Simulation summary

ZnMg2O3 (P-3m1) by HSE06@PBE -> theoretical largest energy gap near the Fermi level 4.578 eV, theoretical energy separation between the highest filled and lowest empty states 4.578 eV
Sc2InN3 (P21/m), neutral N vacancy (next to 1 In and 5 Sc), 24-atom cell by GGA-PBEsol -> theoretical largest energy gap near the Fermi level 1.056 eV, theoretical energy separation between the highest filled and lowest empty states 0.000 eV
HfSn2GeSi2N8 (Pm), neutral V_{N} center (site 1 of 8), periodic cell with 28 atoms by mBJ -> theoretical largest energy gap near the Fermi level 1.468 eV, theoretical energy separation between the highest filled and lowest empty states 0.000 eV
ZnCd2S3 (P3m1), Ga_{Zn} center, site fraction 1/4 by mBJ -> theoretical largest energy gap near the Fermi level 2.130 eV, theoretical energy separation between the highest filled and lowest empty states 0.000 eV
In2AlP3 (I-4m2) by HSE06@PBE -> theoretical largest energy gap near the Fermi level 2.076 eV, theoretical energy separation between the highest filled and lowest empty states 2.076 eV
Li2ClI (R-3m), neutral I-on-Cl antisite, 28-atom cell by GGA-PBE -> theoretical largest energy gap near the Fermi level 3.556 eV, theoretical energy separation between the highest filled and lowest empty states 3.556 eV
AlBN2 (Cm), Hg_{Al} center (site 2 of 3), site fraction 1/9 by r2SCAN+rVV10 -> theoretical largest energy gap near the Fermi level 2.723 eV, theoretical energy separation between the highest filled and lowest empty states 0.183 eV
CaCdC2O6 (R-3), Ga substituting for C, 1 in 8 by vdW-DF-cx -> theoretical largest energy gap near the Fermi level 3.447 eV, theoretical energy separation between the highest filled and lowest empty states 0.000 eV
MgLi6Cl8 (I4/mmm) by r²SCAN -> theoretical largest energy gap near the Fermi level 7.065 eV, theoretical energy separation between the highest filled and lowest empty states 7.065 eV
AlIn5N6 (R3) by HSE -> theoretical largest energy gap near the Fermi level 1.337 eV, theoretical energy separation between the highest filled and lowest empty states 1.337 eV
CrSr2O4Cl (Pbcm) by HSEsol (remark: doubtful) -> theoretical largest energy gap near the Fermi level 2.192 eV
Al2GaInSe6 (R3) by GGA-PBEsol -> theoretical largest energy gap near the Fermi level 0.210 eV, theoretical energy separation between the highest filled and lowest empty states 0.210 eV
CdZnS2 (P3m1) by HSE -> theoretical largest energy gap near the Fermi level 2.521 eV, theoretical energy separation between the highest filled and lowest empty states 2.521 eV
MnO (manganese monoxide) (R-3m), neutral O_{i} center, 32-atom supercell at +4.5% (0001) epitaxial strain by GGA-PBE -> theoretical largest energy gap near the Fermi level 0.497 eV, theoretical energy separation between the highest filled and lowest empty states 0.497 eV; vs measured: undoped MnO (Fm-3m): band gap = 3.6 eV
In6P5As (C222), Ge_{P} center (site 1 of 3), doped with 10% germanium by HSEsol -> theoretical largest energy gap near the Fermi level 0.506 eV, theoretical energy separation between the highest filled and lowest empty states 0.000 eV, net spin magnetisation per cell 0.996 Bohr magnetons, largest local magnetic moment (spin contribution) 0.189 Bohr magnetons
β-silicon carbide, neutral H_{i} center, periodic cell with 54 atoms by r²SCAN -> theoretical largest energy gap near the Fermi level 1.668 eV, theoretical energy separation between the highest filled and lowest empty states 0.000 eV; vs measured: undoped SiC (3C, F-43m): band gap = 2.36 eV (300 K)
PtSn3S7Se (R3m) by r2SCAN+rVV10 -> theoretical largest energy gap near the Fermi level 0.906 eV, theoretical energy separation between the highest filled and lowest empty states 0.906 eV
In2GaAlO6 (P-6m2) by DFT-LDA -> theoretical largest energy gap near the Fermi level 2.075 eV, theoretical energy separation between the highest filled and lowest empty states 2.075 eV
SnGa2CdO6 (P-3m1), neutral V_{O} center (next to 3 Sn), periodic cell with 30 atoms by GGA-PBEsol -> theoretical largest energy gap near the Fermi level 0.320 eV, theoretical energy separation between the highest filled and lowest empty states 0.320 eV
cubic gallium(III) nitride, S_{N} center, site fraction 1/16 by GGA-PBE -> theoretical largest energy gap near the Fermi level 1.450 eV, theoretical energy separation between the highest filled and lowest empty states 0.000 eV; vs measured: undoped GaN (zincblende, F-43m): band gap = 3.3 eV (low temperature)
In2Ga2Se3Te (P3m1) by HSE03 -> theoretical largest energy gap near the Fermi level 0.835 eV, theoretical energy separation between the highest filled and lowest empty states 0.835 eV
AlGaN2 (P3m1) by GGA-PBE -> theoretical largest energy gap near the Fermi level 2.449 eV, theoretical energy separation between the highest filled and lowest empty states 2.449 eV
CsRbKCrF6 (F-43m), neutral Cs-on-Rb antisite, 40-atom cell by r²SCAN -> theoretical largest energy gap near the Fermi level 3.590 eV, theoretical energy separation between the highest filled and lowest empty states 3.590 eV
antifluorite lithia, Pb_{Li} center, site fraction 1/16 by GGA-PBEsol -> theoretical largest energy gap near the Fermi level 1.999 eV, theoretical energy separation between the highest filled and lowest empty states 0.000 eV; vs measured: undoped Li2O (Fm-3m): band gap = 8.0 eV
GeBi2Sb2Te7 (P3m1) by HSE (remark: doubtful: the step to a band edge, which was taken from another method's bands, may not hold here) -> theoretical largest energy gap near the Fermi level 0.504 eV, theoretical energy separation between the highest filled and lowest empty states 0.504 eV
AlInN2 (P3m1), neutral N_{i} center, +1.5% biaxial strain in the (0001) plane of the ordered structure, 36-atom supercell by GGA-PBE (remark: doubtful) -> theoretical largest energy gap near the Fermi level 0.424 eV; vs measured: Al0.5In0.5N (alloy, wurtzite, P63mc): optical gap = 2.56 eV (film, sputtered on sapphire, degenerate n-type 10^20-10^21 cm-3, Burstein-Moss shifted)
Sn2HfSiO8 (Cmm2), neutral V_{O} center (site 1 of 4), periodic cell with 24 atoms by HSE06@PBE -> theoretical largest energy gap near the Fermi level 2.493 eV, theoretical energy separation between the highest filled and lowest empty states 2.493 eV
GeSi2N4 (Pm), neutral V_{N} center (site 1 of 8), periodic cell with 28 atoms by GGA-PBEsol -> theoretical largest energy gap near the Fermi level 1.233 eV, theoretical energy separation between the highest filled and lowest empty states 0.021 eV
SnGeS4 (P3m1), Cl substituting for S (site 2 of 4), 25% Cl by MS2 -> theoretical largest energy gap near the Fermi level 0.372 eV, theoretical energy separation between the highest filled and lowest empty states 0.000 eV
MgZn2S2Se (P3m1), neutral Mg interstitial, 24-atom cell by HSE06@PBE -> theoretical largest energy gap near the Fermi level 1.020 eV, theoretical energy separation between the highest filled and lowest empty states 0.892 eV
TiZrHf2O8 (I-4) by rSCAN -> theoretical largest energy gap near the Fermi level 3.859 eV, theoretical energy separation between the highest filled and lowest empty states 3.859 eV
GeSb2S4 (R3m), neutral V_{S} center (site 4 of 4), periodic cell with 28 atoms by B3LYP -> theoretical largest energy gap near the Fermi level 0.860 eV, theoretical energy separation between the highest filled and lowest empty states 0.860 eV